Computed values

formula & symmetry & system & theory & remark & result & experiment \\
\hline
LaAg4Cd7 intermetallic & I41/a & - & DFT-PBEsol & - & magnetization M 0.00 μ_B/atom & - \\
Mg4PtCu intermetallic & I422 & spin-orbit: if heavy & the Boltzmann equation for a metal (on r²SCAN's electron-phonon coupling, with PBEsol's spin-orbit correction) & - & phonon-limited electrical resistivity at 300 K (r2SCAN, including any spin-orbit correction) 8.41 μΩ cm; minimum over directions of the phonon-limited resistivity ρ at 300 K (r2SCAN, with SOC correction if any) 7.17 μΩ cm; r2SCAN electrical resistivity anisotropy ratio (max/min, including any SOC correction) 1.80; electron MFP at 300 K (r²SCAN, incl. SOC correction if any) 15.9 nm; Drude scattering time τ at 300 K 16.1 fs; 300 K resistivity of 8-nm-wide square nanowires from r2SCAN, corrected for spin-orbit interaction where applicable 20.7 μΩ cm & - \\
yttrium indium oxide YInO3 & R-3 & (0001)-oriented surface & r²SCAN+rVV10 & - & surface energy 1.54 J m-2 & - \\
Nd(OH)3 & P63/m & - & DFT-HSE06 & 4f levels left out & calculated smallest direct gap 5.43 eV & - \\
cobalt gallium arsenide Co2GaAs & Pmm2 & - & DFT-r2SCAN & - & density 8.04 g/cm3; E_hull (compound itself excluded from the hull) 103 meV atom⁻¹; cohesive energy of the solid 3.90 eV/atom; density of states at the Fermi level 0.32 per eV per atom & - \\
gallium aluminum nitride GaAl3N4 & P-43m & - & DFT-r2SCAN & - & volume per atom 10.7 Å^3/atom & - \\
scandium zirconium titanium boride ScZrTiB6 & P-6m2 & - & DFT-r2SCAN & - & formation energy -1.01 eV/atom & - \\
AlOs4TaTiSi & P4/mmm & temperature: 300 & DFT-r2SCAN & - & four-phonon scattering fraction for heat-carrying modes at 300 K from the Boltzmann transport equation with r2SCAN 4.2 %; Λ at κ_cum/κ_L = 0.5 (r2SCAN phonon BTE, 300 K) 44.1 nm & - \\
BiInS2 & I-42d & - & r²SCAN+rVV10, with independent particles & - & film extinction coefficient at 193 nm 1.36; Re(ñ) of the film at 193 nm 1.77 & - \\
niobium vanadium oxide Nb2VO6 & P42/mnm & - & r²SCAN+U & - & magnetization M 0.00 μ_B/atom & - \\
Cs2RbSrSiS4Br & P21/c & temperature: 300 & DFT-r2SCAN & - & lattice contribution to the thermal conductivity at 300 K, maximized over direction (Boltzmann equation, r2SCAN functional) 0.36 W/(m·K); average lattice thermal conductivity κ_L at 300 K without isotope scattering (Boltzmann transport equation, r2SCAN) 0.30 W/(m·K); four-phonon scattering fraction for heat-carrying modes at 300 K from the Boltzmann transport equation with r2SCAN 14.6 %; Λ at κ_cum/κ_L = 0.5 (r2SCAN phonon BTE, 300 K) 4.1 nm; r2SCAN-BTE κ_l ∥ a at 300 K 0.21 W/(m·K); lattice contribution to the thermal conductivity along b at 300 K (Boltzmann transport, r2SCAN meta-GGA) 0.36 W/(m·K) & - \\
titanium selenide Ti3Se4 & P63/m & - & r²SCAN+D4 & - & density 5.09 g/cm3; E_hull (compound itself excluded from the hull) -19 meV atom⁻¹; density of states at the Fermi level 0.30 per eV per atom & - \\
Ge2SiO6 & P42/mnm & temperature: 300 & DFT-r2SCAN & - & c-axis κ_lat at 300 K from first-principles Boltzmann transport (r²SCAN) 42.36 W/(m·K) & - \\
Na4Li2GeSbS2 & Pm & - & DFT-r2SCAN & - & photon-energy span of the optically clear window above the lowest-lying plasmon mode 0.54 eV; width of the energy window where the principal components of Re ε differ in sign 0.13 eV; CIELAB chroma C*_ab 10; L* value 54; a* value -3; CIE b* -10 & - \\
BC2As & I-42d & - & HISS & - & band gap calculated with HISS 2.56 eV; calculated smallest vertical gap relative to the band gap E_g, both from HISS 0.00 eV & - \\
BeZn3Si2O8 (110) surface & C2 & - & DFT-r2SCAN & - & surface energy 1.07 J m-2 & - \\
TiHf5Ba2Ra4O18 & C2/m & - & DFT-r2SCAN & without LO-TO splitting & highest-frequency Γ mode without LO–TO splitting 774 cm-1 & - \\
RbSrBi intermetallic & Pnma & - & DFT-r2SCAN & - & direction-averaged CLTE at 300 K (full QHA with r2SCAN) 21.9 ×10⁻⁶ K⁻¹; fraction of the positive contribution to thermal expansion canceled by modes with negative Grüneisen parameters at 300 K (r2SCAN) 0.00 %; adiabatic temperature rise per unit pressure at 300 K from r2SCAN 19.2 K/GPa & - \\
bismuth magnesium oxide BiMgO3 & R3 & - & DFT-r2SCAN & - & density 7.41 g/cm3; E_hull (compound itself excluded from the hull) 76 meV atom⁻¹; cohesive energy of the solid 4.28 eV/atom & - \\
LaMnAsO6 & P312 & - & DFT-r2SCAN & - & direction-averaged CLTE at 300 K (full QHA with r2SCAN) 3.9 ×10⁻⁶ K⁻¹; fraction of the positive contribution to thermal expansion canceled by modes with negative Grüneisen parameters at 300 K (r2SCAN) 2 %; r2SCAN-calculated κ_ph/CLTE at T = 300 K 2.51 MW/m & - \\
gadolinium iridium oxide GdIr3O6 & C2/m & - & HSE06, on the structure from r²SCAN, of the electrons alone, at long wavelengths & - & optical birefringence from the HSE06 hybrid functional 0.416; index of refraction calculated with HSE06 2.320 & - \\
1T-NbTe2 & P-3m1 & - & vdW-DF-cx & - & magnetization M 0.00 μ_B/atom & - \\
PdRb16Ge7Cl46 & I4/mmm & - & the Bethe-Salpeter equation (on r²SCAN's bands) & - & S_1 exciton binding energy (BSE) 2.019 eV; exciton singlet–triplet splitting 543.7 meV & - \\
Ca4Dy2NiAl2O11 & C2/m & no spin & DFT-r2SCAN & - & density 5.56 g/cm3 & - \\
SrTa2N4 & Pnma & - & DFT-HSE06 & - & formation energy -1.17 eV/atom & - \\
CaTi4P6O24 & R-3 & - & DFT-r2SCAN & - & rigidity modulus 54 GPa; Young's modulus E 129 GPa & - \\
TiNbO3N & P21/c & - & DFT-r2SCAN & - & formation energy -2.63 eV/atom & - \\
MoAl5GaBa4O16 (100) surface & I-4m2 & - & DFT-PBEsol & - & surface energy 1.02 J m-2 & - \\
Nb2TcS & P21/m & no spin & DFT-r2SCAN & - & density 7.88 g/cm3; cohesive energy of the solid 6.14 eV/atom; density of states at the Fermi level 0.512 per eV per atom & - \\
PbGe5O12 & P-31m & - & DFT-r2SCAN & - & magnetization M 0.00 μ_B/atom & - \\
ReB2-type WB2 & - & - & optB86b-vdW & - & volume per atom 9.6 Å^3/atom & WB2 (P6/mmm): volume = 8.03 Å³/atom (diffraction) \\
neodymium zinc germanide Nd2Zn6Ge3 & P-62m & - & PBEsol, Reuss's bound at 300 K & - & PBEsol Reuss bulk modulus K_R at 300 K 82.2 GPa & - \\